Calculations on RuSrO₃ (space group I4/mcm) (under 1.5 GPa) with PBEsol+DMFT yield a calculated bandgap of 0.00 eV. Measurements on RuSrO3 (phase not stated) at ambient pressure find a band gap of 0 eV (metallic, no gap). With LDA, we obtain for Cs₄Au₂PBi (space group Amm2) (cell parameters taken from Cs₄Ag₂PBi) a calculated bandgap of 0.82 eV. Calculations on Al₃CoY₃Si₂ (space group P6̄2m) with rVV10 yield a calculated bandgap of 0.00 eV. With HSE06, we obtain for AuCuK₂C₄ (space group P4/mmm) (cell parameters taken from Rb₂CuAuC₄) a calculated bandgap of 2.89 eV. With DSH, we obtain for CdClI (space group C2/m) a calculated bandgap of 4.37 eV. With HSE06, we obtain for BiTlInCs (space group R3m) (cell parameters taken from CsLiTlBi) a calculated bandgap of 0.37 eV. With GW (G₀W₀@PBEsol), we obtain for ordered Ge₀.₅Sn₀.₂₅Si₀.₂₅O₂ (space group Pmmm) (under uniaxial strain of -2% in the [001] direction) a calculated bandgap of 3.96 eV. With HSE06, we obtain for Ni₂FePt₂Si₂ (space group C2/m) (parallel spins) a calculated bandgap of 0.00 eV. With PBEsol+DMFT, we obtain for Fe₅Ge (space group Cmmm) a calculated bandgap of 0.00 eV. With RS-DDH+SOC, we obtain for RbKZrCl6 (space group I-4) a calculated bandgap of 6.54 eV. With HSEsol, we obtain for SnAl₂GaLa₂ (space group P6̄m2) a calculated bandgap of 0.00 eV. With LAK, we obtain for TlCs₂Cl₅ (space group I4mm) (under uniaxial strain of -1.5% in the [110] direction) a calculated bandgap of 2.51 eV. With B3LYP, we obtain for ordered PbS₀.₂Te₀.₈ (space group Imm2) a calculated bandgap of 1.55 eV. With r2SCAN+SOC, we obtain for SnNbHfS₆ (space group R3) a calculated bandgap of 0.00 eV. Calculations on Kr (space group P6₃/mmc) (under 2 GPa) with r2SCAN+rVV10 yield a calculated bandgap of 8.20 eV. In the lab, Kr (solid) at ambient pressure shows a band gap of 11.6 eV (direct). With HISS+SOC, we obtain for C₅H₈Te₃ (space group C2/c) (under 6 GPa) a calculated bandgap of 0.56 eV. Calculations on ordered GaP₀.₂₅As₀.₇₅ (space group Amm2) with B3PW91 yield a calculated bandgap of 1.84 eV. Experiment gives GaP0.25As0.75 (alloy, F-43m) a band gap of 1.72 eV (film, photoluminescence). With LDA, we obtain for C₅H₄N₂Se₂ (space group P2₁/m) (+2% equibiaxial strain in (010)) a calculated bandgap of 0.00 eV. With vdW-DF-cx, we obtain for Ti₂CSi MAX phase a calculated bandgap of 0.00 eV. With rev-vdW-DF2, we obtain for Ga₂PdF₈ (space group C2/m) a calculated bandgap of 0.34 eV. With PBEsol, we obtain for ZnPt₂Fe (space group P4/mmm) (+1.2% equibiaxial strain in (001)) a calculated bandgap of 0.00 eV. With optB86b-vdW, we obtain for MnLiCs₂I₆ (space group P3̄m1) a calculated bandgap of 0.00 eV. Calculations on Sc₂CaO₄ (space group Pnma) (under 10 GPa) with HSE06 yield a calculated bandgap of 5.20 eV. With HSE06+D3(BJ), we obtain for ordered MoS₀.₂₅Se₁.₅Te₀.₂₅ (space group Cm) a calculated bandgap of 1.17 eV.